Calculated properties

[HSE06] Li2PbGeS4 (I-42m): computed band gap = 3.11 eV; vs lab value: band gap = 2.41 eV
[r2SCANh] HoN (Fm-3m, #225) (remark: 4f levels left out): computed band gap = 0.94 eV; vs lab value: HoN (Fm-3m): smallest direct gap = 1.48 eV (film, optical spectroscopy)
[G₀W₀@r2SCAN] beta-CdTeO3 (Pnma), on the r2SCAN structure: computed band gap = 4.35 eV; vs lab value: CdTeO3 (phase not stated): band gap = 3.9 eV (direct)
[r2SCANh] alpha-Sr3(PO4)2 (R-3m, #166): computed band gap = 7.38 eV
[r2SCAN+D4] ZrTe3O8 (Ia-3, #206): computed band gap = 4.26 eV
[HSE06] pseudobrookite-type MgTi2O5: computed band gap = 4.55 eV; vs lab value: band gap = 3.6 eV (298 K)
[B3LYP] rhombohedral Sb (remark: it relaxed far from the starting structure): computed band gap = 2.36 eV; vs lab value: Sb (amorphous): band gap = 0.1 eV
[r2SCAN+D3] NaIn(TeO3)2 (Pbca): computed band gap = 3.54 eV
[G₀W₀@r2SCAN] Li2SiO3 (Cmc21, #36), on the r2SCAN structure: computed band gap = 8.99 eV
[PBE0] δ-Y2S3 (P21/m, #11): computed band gap = 3.08 eV; vs lab value: band gap = 2.58 eV (monoclinic)
[RPBE] rock-salt CaO: computed band gap = 3.77 eV; vs lab value: band gap = 6.9 eV (rocksalt)
[CAM-B3LYP] InSb2S4Cl (C2/m, #12), on the r2SCAN+rVV10 structure: computed band gap = 4.72 eV; vs lab value: band gap = 1.8 eV (UV-vis diffuse reflectance)
[r2SCANh] scheelite-type CaMoO4 (I41/a, #88), on the r2SCAN structure: computed band gap = 4.65 eV; vs lab value: band gap = 4.5 eV (tetragonal scheelite, single crystal, optical absorption)
[HSE06, corrected for spin-orbit coupling] BiMn2O5 (Pbam, #55): computed band gap = 2.86 eV; vs lab value: band gap = 1.2 eV (approximate value)
[HSE06+D3] rutile RuO2: computed band gap = 0.54 eV; vs lab value: band gap = 0 eV (rutile, metallic, no gap)
[HSEsol] LiCuVO4 (Imma, #74): computed band gap = 3.27 eV; vs lab value: optical gap = 2.15 eV (single crystal, along b, ellipsometry on cooling)